Computed values

[r2SCAN] ErGaO3 in Pnma (remark: 4f levels left out): calculated energy band gap = 4.80 eV
[HSE06] Ra2TiSnO6 in Fm-3m: total magnetic moment per atom = 0.00 μ_B/atom
[r2SCAN] hafnium zirconium tantalum oxide HfZr2Ta2O11 in C2, temperature: 300: maximum directional lattice thermal conductivity at 300 K from the Boltzmann transport equation with r2SCAN = 10.18 W/mK, lattice contribution to the thermal conductivity at 300 K (directional average, single isotope per element, r2SCAN + BTE) = 7.41 W/mK, four-phonon scattering fraction for heat-carrying modes at 300 K from the Boltzmann transport equation with r2SCAN = 11.1 %, Λ50 at 300 K (phonon BTE, r2SCAN) = 18.6 nm, κL along a at 300 K (BTE, r2SCAN) = 9.80 W/mK, b-axis κl at T = 300 K obtained by solving the BTE with the r²SCAN functional = 10.18 W/mK
[r2SCAN] intermetallic Mo7Tc in Im-3m, spin-orbit: if heavy: ρph(300 K) along the best-conducting direction (r2SCAN, SOC-corrected where applicable) = 14.19 micro-ohm cm, resistivity along the most resistive direction divided by that along the least resistive (r²SCAN, any spin-orbit correction included) = 1.00, Ziman resistivity ρe-ph at T = 77 K (r²SCAN plus SOC correction, if any) = 1.69 micro-ohm cm, temperature coefficient of the phonon-limited resistivity at 300 K (r2SCAN, with any spin-orbit correction) = 0.375 % per K, electron Drude lifetime τD at T = 300 K from r2SCAN, with spin–orbit correction if any = 7.4 fs, r2SCAN plasma energy including any spin-orbit correction = 6.82 eV
[r2SCAN] ordered Sn0.5Ge0.5Se in Cm: bulk modulus B = 32 GPa
[PBEsol] Na4B5C5 in Cm: Allen–Dynes logarithmic average frequency = 54.4 meV, λL (clean limit) = 75 nm, clean-limit coherence length = 10 nm, Fermi-surface variation of the superconducting energy gap Δ = 170 %, λ⟨ω²⟩ = 4723 meV²
[HSE06] BaSnO3 in P63/mmc: V/N = 14.6 Å3/atom [measured: BaSnO3 (Pm-3m): volume 13.87 Å³/atom (diffraction)]
[r2SCAN] Y3SnSe2 in C2/c: formation energy from the elements = -1.68 eV atom⁻¹
[phonons alone in PBEsol, at 300 K] Sc5As4Se in I4/m: electron mean free path at 300 K = 15.9 nm
[r2SCAN+rVV10] ordered Cs1.5Rb0.5PbGe in I-42d: ρ_calc = 5.27 g cm⁻³, energy relative to competing phases = 17 meV/atom, cohesive energy per atom = 2.53 eV atom⁻¹
[r2SCAN+rVV10] SiS2 in P21/c, (100) surface: ionization energy = 6.79 eV
[r2SCAN+rVV10] ordered ZnSnSb1.5As0.5 in C2: maximum directional lattice thermal conductivity at 300 K from the Boltzmann transport equation with r2SCAN = 11.06 W/mK
[r2SCAN] sodium praseodymium nitride Na3PrN in P4/nmm, spin-orbit: if heavy: ρph(300 K) along the best-conducting direction (r2SCAN, SOC-corrected where applicable) = 5.67 micro-ohm cm, resistivity along the most resistive direction divided by that along the least resistive (r²SCAN, any spin-orbit correction included) = 62.71, Ziman resistivity ρe-ph at T = 77 K (r²SCAN plus SOC correction, if any) = 1.36 micro-ohm cm, temperature coefficient of the phonon-limited resistivity at 300 K (r2SCAN, with any spin-orbit correction) = 0.368 % per K, τ_Drude(300 K) = 34.6 fs, unscreened plasma frequency ωp from the r²SCAN functional = 4.09 eV
[r2SCAN, of the electrons alone, at long wavelengths] ordered Ge0.75Si0.25S2 in Cc: birefringence = 0.174, index of refraction = 2.185
[r2SCAN+U+rVV10] MgNiGeO4 in Imma: V/N = 9.9 Å3/atom
[r2SCAN+U] nickel platinum oxide NiPtO2 in R-3m: maximum local moment m_max = 1.39 μB, saturation magnetisation μ_0M_s = 0.27 T, absolute value of the spin polarization at EF = 79 %, energy of the lowest non-ferromagnetic order relative to the ferromagnetic state = 58 meV per magnetic atom
[r2SCAN+U] MgCo(CO3)2 in R-3: V/N = 9.3 Å3/atom
[r2SCAN, from the optical spectrum] Ba10Au5Al in Fmm2: Drude plasma frequency = 1.44 eV
[r2SCAN] tantalum copper silicide TaCuSi in P-62m: bulk modulus B = 204 GPa
[r2SCAN+rVV10] GaSbTe in Pnma, (001) slab: ionization energy = 5.42 eV
[r2SCAN] Al6Ge4O15 in R3: total magnetic moment per atom = 0.00 μ_B/atom
[PBEsol] ScZr4NbN6 in C2/m: formation energy from the elements = -1.86 eV atom⁻¹
[r2SCAN] intermetallic CaGdCoNi3 in R3m: total magnetic moment per atom = 0.85 μ_B/atom
[r2SCAN] Ni10Si3O16 in R-3m: total magnetic moment per atom = 0.00 μ_B/atom
[r2SCAN] Ag2AuGe2Si3P6 in Cm, (010) slab: E_vac − EF = 4.64 eV
[r2SCAN] Ti4AlSiN2 in Pmma: total magnetic moment per atom = 0.00 μ_B/atom
[r2SCAN+rVV10] intermetallic ScMgAl2 in P3m1: shear modulus G = 39 GPa, Young's modulus of elasticity = 101 GPa
[HSE06] GaCCl6F in P-1: calculated energy band gap = 5.94 eV
[HSE06] lead manganese titanium oxide Pb4MnTi3O12 in I4mm, carriers: holes (remark: without spin-orbit coupling): minimum effective mass of holes over all directions at the HSE06 level = 0.42 m0, HSE06 hole effective mass along the heaviest direction = 1.01 m0, valence-band DOS effective mass md* from HSE06 = 0.59 m0, assured m*_DOS,h (HSE06) = 0.59 m0, Nv*K* for holes (HSE06) = 1.2, assured Nv*K* for holes (HSE06) = 1.2
[r2SCAN] cubic Laves phase CuBe2, (100) slab: E_surf = 2.67 J m-2
[r2SCAN] Na5(CN2)2(N3) in I4/mmm (remark: without LO-TO splitting): highest optical phonon frequency at Γ = 2175 cm^-1
[r2SCAN] HfTiSn2O6 in R-3: total magnetic moment per atom = 0.00 μ_B/atom